{"compound": "lanthanum dihydride", "space_group": "P3m1", "experiment": "LaH2 (Fm-3m): volume 15.09 Å³/atom (diffraction)", "method": "r2SCAN+rVV10", "atomic volume [Å³/atom]": 15}
{"compound": "β-Zn2BaAs2(103) surface", "space_group": "I4/mmm", "method": "r2SCAN+rVV10", "surface energy per unit area [J/m2]": 0.6}